Computed values

compound  space group  system  functional  remark  result  observed
EuLiPSe4  Ama2  -  revPBE+D3  -  lattice constant a 9.615 Å; lattice constant b 9.658 Å; lattice constant c 7.103 Å  a = 10.559, b = 10.415, c = 6.492 Å (crystal structure refinement, on the paper's own axes)
PbCsI2Br  Pnma  -  revPBE  -  volume 50.4 Å³ per atom  PbCsI2Br (P21/m): volume 48.16 Å³/atom (295 K, diffraction)
B1 rubidium bromide  -  at the r2SCAN+rVV10 geometry  CAM-B3LYP  -  calculated least direct gap 8.28 eV  band gap 7.4 eV (rocksalt)
Ca2Fe2O5  Pnma  -  vdW-DF2  -  lattice constant a 5.582 Å; lattice constant b 15.025 Å; lattice constant c 5.639 Å  a = 5.425, b = 14.784, c = 5.593 Å (300 K, diffraction, on the paper's own axes)
AlB2-type manganese diboride  P6/mmm  -  BLYP  in its own antiferromagnetic order  magnetic moment 0.00 μB per atom  saturation moment per atom 0.0833 μB (AlB2 type, bulk magnetic measurements)
skutterudite rhodium triantimonide  -  -  B3LYP  -  volume 26.2 Å³ per atom  volume 24.59 Å³/atom (diffraction)
lanthanum cobalt germanide LaCoGe3  I4mm  -  rev-vdW-DF2  -  formation energy -0.64 eV per atom  -
B2 MgY  Pm-3m  -  DFT (PBEsol)  -  lattice constant a 3.759 Å  a = 3.76 Å (CsCl type)
BiCuOSe  P4/nmm  -  BEEF-vdW  -  longitudinal speed of sound 3.54 km/s; transverse speed of sound 1.78 km/s; Debye temperature 222 K  longitudinal speed of sound 3290 m/s, or 3.29 km/s, transverse speed of sound 1.9 km/s (polycrystal, 295 K, ultrasonic pulse-echo), Debye temperature 243 K (from elastic constants)
GaGd4SbS9  Aea2  -  r2SCAN0  -  spin moment of Gd 7.01 μB  -
SrIn2O4  Pnma  on the r2SCAN structure  G0W0@r2SCAN  -  calculated least direct gap 3.91 eV  band gap 3.8 eV (orthorhombic, powder, UV-vis diffuse reflectance)
chalcopyrite AgGaS2  I-42d  -  RPBE  -  highest phonon at Γ with LO-TO splitting 354 cm⁻¹  -
AlB2-type tantalum diboride  -  -  vdW-DF3-opt2  -  longitudinal speed of sound 6.85 km/s; transverse speed of sound 4.02 km/s; Debye temperature 633 K  Debye temperature 545 K
Ag4V2O7  Pbca  on the r2SCAN structure  B3LYP  it relaxed far from the starting structure  calculated least direct gap 3.11 eV  -
Ba6SbB3S12  P2_1/c  -  SCAN  -  formation energy -1.65 eV per atom  -
Sn2ZnSr2OS6  P-42_1m  -  r2SCAN+D4  -  formation energy -1.43 eV per atom  -
cerium tritelluride (CeTe3)  Cmcm  -  DFT (PBE)  -  volume 33.2 Å³ per atom  CeTe3 (Ama2): volume 31.13 Å³/atom (diffraction)
intermetallic Mn3Sn  P6_3/mmc  -  vdW-DF2  -  longitudinal speed of sound 4.18 km/s; transverse speed of sound 2.24 km/s; Debye temperature 296 K  -
marcasite-type ruthenium diarsenide  Pnnm  -  LAK  -  calculated least direct gap 1.04 eV  -
NaBa4Sb3O12  Im-3m  -  DFT (PBEsol)  -  static dielectric constant 26.8  static permittivity 14.8 (cubic, at 1 MHz)
gamma-CuBr  F-43m  -  HSEsol  -  isotropic shear modulus 12.6 GPa; isotropic Young's modulus 35.0 GPa; isotropic Poisson's ratio 0.383; elastic constant C11 59.0 GPa; elastic constant C12 45.0 GPa; elastic constant C13 45.0 GPa  C11 43.5 GPa, C12 34.9 GPa
Mg7Si4O14(OH)2  C2  -  r2SCANh  -  calculated band gap 6.35 eV  -
thallium copper niobium selenide Tl3CuNb2Se12  P2_1/c  -  revPBE+D3  D3 may have made this false  formation energy -0.41 eV per atom  -
beryllium (Be)  P6_3/mmc  -  r2SCAN+D4  -  lattice constant a 2.256 Å; lattice constant c 3.564 Å  a = 2.285, c = 3.581 Å (hcp, 291 K)